Formula  Symmetry  Functional  Remark  Result  experiment
FeB2O4  I-4  HSE06  -  maximum atomic magnetic moment μ_max 3.43 Bohr magnetons; μ_0M_s 0.00 T; energy gain of the FM state over the most stable alternative spin configuration -14 meV per magnetic atom  -
Bi4MnS7  P-3m1, trigonal  r2SCAN+rVV10  -  maximum atomic magnetic moment μ_max 4.40 Bohr magnetons; μ_0M_s 0.00 T; energy gain of the FM state over the most stable alternative spin configuration -3 meV per magnetic atom  -
Ni2O(SO4)  C2/m, monoclinic  r2SCAN  -  maximum atomic magnetic moment μ_max 1.64 Bohr magnetons; μ_0M_s 0.00 T; energy gain of the FM state over the most stable alternative spin configuration -1.7 meV per magnetic atom  -
CoRuGa2  Fm-3m, cubic  r2SCAN  -  maximum atomic magnetic moment μ_max 0.88 Bohr magnetons; μ_0M_s 0.00 T; unsigned degree of spin polarisation at EF 0.00 %; energy gain of the FM state over the most stable alternative spin configuration -29 meV per magnetic atom  -
Fe3Co2  R-3m, rhombohedral  r2SCAN  -  maximum atomic magnetic moment μ_max 3.00 Bohr magnetons; μ_0M_s 2.47 T; unsigned degree of spin polarisation at EF 37 %; energy gain of the FM state over the most stable alternative spin configuration 231 meV per magnetic atom  Co0.4Fe0.6 (alloy): saturation magnetisation 2.43 T (film, electrodeposited with boron reducer, annealed at 200 C)
CaIr5  P6/mmm  r2SCAN  -  maximum atomic magnetic moment μ_max 0.16 Bohr magnetons; μ_0M_s 0.06 T; unsigned degree of spin polarisation at EF 9 %  -
rhombohedral LaCuO3  -  r2SCAN  -  maximum atomic magnetic moment μ_max 0.71 Bohr magnetons; μ_0M_s 0.00 T; energy gain of the FM state over the most stable alternative spin configuration -89.8 meV per magnetic atom  -
iron(II) oxide (FeO)  P42/mmc, tetragonal  r2SCAN+U  -  maximum atomic magnetic moment μ_max 3.40 Bohr magnetons; μ_0M_s 0.00 T; energy gain of the FM state over the most stable alternative spin configuration -75 meV per magnetic atom  FeO (Fm-3m): ordered moment 4.03 μB (for Fe, for the composition Fe₀.₉₉O, at 8 K, by neutron diffraction, on a powder)
RbSrFe4P4  P4/mmm, tetragonal  r2SCAN  -  maximum atomic magnetic moment μ_max 2.46 Bohr magnetons; μ_0M_s 0.00 T; unsigned degree of spin polarisation at EF 0.00 %; energy gain of the FM state over the most stable alternative spin configuration -156 meV per magnetic atom  -
α-vanadyl sulfate  -  r2SCAN+U+rVV10  the magnetic order is undecided  maximum atomic magnetic moment μ_max 0.73 Bohr magnetons; μ_0M_s 0.15 T; energy gain of the FM state over the most stable alternative spin configuration 0.0 meV per magnetic atom  -
Ba2NiUO6  Fm-3m, cubic  r2SCAN+U  the magnetic order is undecided  maximum atomic magnetic moment μ_max 1.69 Bohr magnetons; μ_0M_s 0.16 T; energy gain of the FM state over the most stable alternative spin configuration 0.0 meV per magnetic atom  -
TaMo8Fe  P4/m, tetragonal  r2SCAN  -  maximum atomic magnetic moment μ_max 2.82 Bohr magnetons; μ_0M_s 0.19 T; unsigned degree of spin polarisation at EF 2 %; energy gain of the FM state over the most stable alternative spin configuration 25 meV per magnetic atom  -
Cu2NiSiO4  P2/m  r2SCAN+U  -  maximum atomic magnetic moment μ_max 1.66 Bohr magnetons; μ_0M_s 0.00 T; energy gain of the FM state over the most stable alternative spin configuration -7 meV per magnetic atom  -
Ni6PtO8  Fm-3m, cubic  r2SCAN+U  -  maximum atomic magnetic moment μ_max 1.67 Bohr magnetons; μ_0M_s 0.00 T; energy gain of the FM state over the most stable alternative spin configuration -97 meV per magnetic atom  -
ordered Ba0.5Ca0.5N2  C2/m, monoclinic  r2SCAN  -  maximum atomic magnetic moment μ_max 0.27 Bohr magnetons; μ_0M_s 0.00 T; unsigned degree of spin polarisation at EF 0.00 %; energy gain of the FM state over the most stable alternative spin configuration -50 meV per magnetic atom  -
TiMoGeSi3  P4mm  r2SCAN  the magnetic order is undecided  maximum atomic magnetic moment μ_max 0.23 Bohr magnetons; μ_0M_s 0.00 T; unsigned degree of spin polarisation at EF 0.00 %; energy gain of the FM state over the most stable alternative spin configuration -3 meV per magnetic atom  -
ThCoSi  P63/mmc, hexagonal  r2SCAN  -  maximum atomic magnetic moment μ_max 0.80 Bohr magnetons; μ_0M_s 0.13 T; unsigned degree of spin polarisation at EF 31 %; energy gain of the FM state over the most stable alternative spin configuration 5 meV per magnetic atom  -
CuZnTa2O7  Pc  r2SCAN+U  -  maximum atomic magnetic moment μ_max 0.69 Bohr magnetons; μ_0M_s 0.00 T; energy gain of the FM state over the most stable alternative spin configuration -0.7 meV per magnetic atom  -
LuMgFeO4  R3m  r2SCAN+U  -  maximum atomic magnetic moment μ_max 3.86 Bohr magnetons; μ_0M_s 0.00 T; energy gain of the FM state over the most stable alternative spin configuration -169 meV per magnetic atom  -
Tl3MoNF5  P1, triclinic  r2SCAN+U  the magnetic order is undecided  maximum atomic magnetic moment μ_max 0.49 Bohr magnetons; μ_0M_s 0.06 T; energy gain of the FM state over the most stable alternative spin configuration 0.0 meV per magnetic atom  -
FeRu2Al4Si  P4/mmm, tetragonal  r2SCAN  -  maximum atomic magnetic moment μ_max 0.93 Bohr magnetons; μ_0M_s 0.00 T; unsigned degree of spin polarisation at EF 0.00 %; energy gain of the FM state over the most stable alternative spin configuration -18 meV per magnetic atom  -
MnPd3  P63/mmc, hexagonal  r2SCAN  -  maximum atomic magnetic moment μ_max 4.20 Bohr magnetons; μ_0M_s 0.98 T; unsigned degree of spin polarisation at EF 68 %; energy gain of the FM state over the most stable alternative spin configuration 11 meV per magnetic atom  MnPd3 (phase not stated): ordered moment 4 μB (for Mn, neutron diffraction)
Fe2CoAl  Immm, orthorhombic  r2SCAN  -  maximum atomic magnetic moment μ_max 2.71 Bohr magnetons; μ_0M_s 1.58 T; unsigned degree of spin polarisation at EF 40 %; energy gain of the FM state over the most stable alternative spin configuration 95 meV per magnetic atom  -
BaAgCuAlSe4  I-4, tetragonal  r2SCAN+rVV10  -  maximum atomic magnetic moment μ_max 0.24 Bohr magnetons; μ_0M_s 0.00 T; unsigned degree of spin polarisation at EF 0.00 %; energy gain of the FM state over the most stable alternative spin configuration -6 meV per magnetic atom  -